DFT results

When unstrained BiO2 (C2/c) is measured, the volume is 13.98 Å³/atom (diffraction).
Task: estimate the r2SCAN result for BiO₂ (dibismuth tetroxide) in No. 15 ((001) biaxial strain, ε = +3%).
Answer: V/N 14.7 Å³ per atom

Task: estimate the PET-OMat-S (machine-learned potential) result for HfTi5C4 in P3m1.
Answer: V/N 12.9 Å³ per atom

Task: estimate the r2SCAN result for Ag₈In₃Sn in No. 160.
Answer: V/N 20.1 Å³ per atom

Task: estimate the r2SCAN result for CuIr7 in Fm-3m (-1% biaxial strain in the (001) plane).
Answer: V/N 13.8 Å³ per atom

Q: What does r2SCAN give for KMoBr₆ in No. 166?
A: The V/N is 32.6 Å³ per atom.

Task: estimate the r2SCAN+D3(BJ) result for NbW₂MoSe₈ in No. 44.
Answer: V/N 20.8 Å³ per atom

Q: What does r2SCAN give for Cr₃Cu₇ in No. 12 (remark: not the ground state)?
A: The V/N is 12.0 Å³ per atom.

Q: What does PBEsol give for AgCuAu₃Sn₃ in No. 156 ((101̄0) biaxial strain, ε = +1.5%)?
A: The V/N is 20.8 Å³ per atom.

Q: What does PBEsol give for MnAl₂TiO₆ in No. 146 ((0001) biaxial strain, ε = +1%) (remark: not the ground state)?
A: The V/N is 9.6 Å³ per atom.

Task: estimate the LDA result for TaTi₂Si₃C₆ in No. 156.
Answer: V/N 11.6 Å³ per atom

Q: What does r2SCAN give for ordered PbZn₀.₅Hg₀.₅Te₂ in No. 10 (at p = 3 GPa)?
A: The V/N is 28.5 Å³ per atom.

Q: What does PET-OMat-S (machine-learned potential) give for ordered GaSb₀.₅As₀.₅ in No. 8 (ordered, space group Cm, 54% unlike pairs)?
A: The V/N is 26.9 Å³ per atom.

Task: estimate the rVV10 result for CCl₃F in No. 62.
Answer: V/N 21.7 Å³ per atom

Q: What does MACE-MPA-0 (machine-learned potential) give for Cu₂HfSSe₂ in No. 12 (+1.2% axial strain in the [010] direction)?
A: The V/N is 20.9 Å³ per atom.

When unstrained NaZnSb (P4/nmm) is measured, the volume is 24.61 Å³/atom (diffraction).
Q: What does r2SCAN give for NaZnSb (sodium zinc antimonide) in No. 129 ((001) biaxial strain, ε = +1.5%)?
A: The V/N is 24.7 Å³ per atom.

Task: estimate the CHGNet 0.3.0 (machine-learned potential) result for Pb₃Si₁₃ in No. 160 (at p = 2 GPa).
Answer: V/N 22.7 Å³ per atom

Q: What does MACE-MPA-0+D3(BJ) (machine-learned potential) give for LaZrNO₂ in No. 51?
A: The V/N is 14.4 Å³ per atom.

Task: estimate the HSE06+D3 result for CH₅NO₂ in No. 7 (at p = 4 GPa).
Answer: V/N 7.4 Å³ per atom

Task: estimate the PET-OMat-S (machine-learned potential) result for Sr₂AgZn₂Sb₃ in No. 194 (at p = 0.5 GPa).
Answer: V/N 28.3 Å³ per atom

Q: What does HSE06 give for ScRhIn₅ in No. 123?
A: The V/N is 21.7 Å³ per atom.

Q: What does rVV10 give for C₆H₁₂AgN₂O₈ in No. 2 (at p = 4 GPa)?
A: The V/N is 8.0 Å³ per atom.

Q: What does SevenNet-l3i5 (machine-learned potential) give for Hf3Pt2PdAl3 in P-62m?
A: The V/N is 17.6 Å³ per atom.

Q: What does MACE-MPA-0 (machine-learned potential) give for KScRu₂O₆ in No. 123 (at p = 12 GPa)?
A: The V/N is 11.4 Å³ per atom.

Q: What does rev-vdW-DF2 give for BiSnPS₆ in No. 146 ((0001) biaxial strain, ε = +3%)?
A: The V/N is 22.4 Å³ per atom.

Q: What does SevenNet-l3i5 (machine-learned potential) give for ordered Sr₀.₇₅Ca₀.₂₅O₃ in No. 5 (remark: doubtful: it relaxed to a cell whose proportions differ from the given one's by over 8%)?
A: The V/N is 14.6 Å³ per atom.

Q: What does r2SCAN give for CrNi₅Cu₂ in No. 139?
A: The V/N is 10.9 Å³ per atom.

Q: What does PET-OMAD-S (machine-learned potential) give for Ba₃Be₃As₂PH₃ in No. 146?
A: The V/N is 17.5 Å³ per atom.

Q: What does PET-MAD-S 1.6 (machine-learned potential) give for NaHgSe in No. 12?
A: The V/N is 28.8 Å³ per atom.

Task: estimate the Stillinger-Weber (force field) result for ordered Hg₀.₄Zn₀.₆Te in No. 119 ((001) biaxial strain, ε = -1.5%).
Answer: V/N 30.0 Å³ per atom

Task: estimate the MACE-MPA-0 (machine-learned potential) result for Mn₃Sn in No. 194 (at p = 6 GPa).
Answer: V/N 13.2 Å³ per atom

Q: What does PET-OMAD-S (machine-learned potential) give for Ti2Al3InN6 in P1?
A: The V/N is 11.8 Å³ per atom.

Q: What does MACE-MPA-0 (machine-learned potential) give for Cr₂Mn₃Al in No. 123 ((100) biaxial strain, ε = +0.75%)?
A: The V/N is 11.9 Å³ per atom.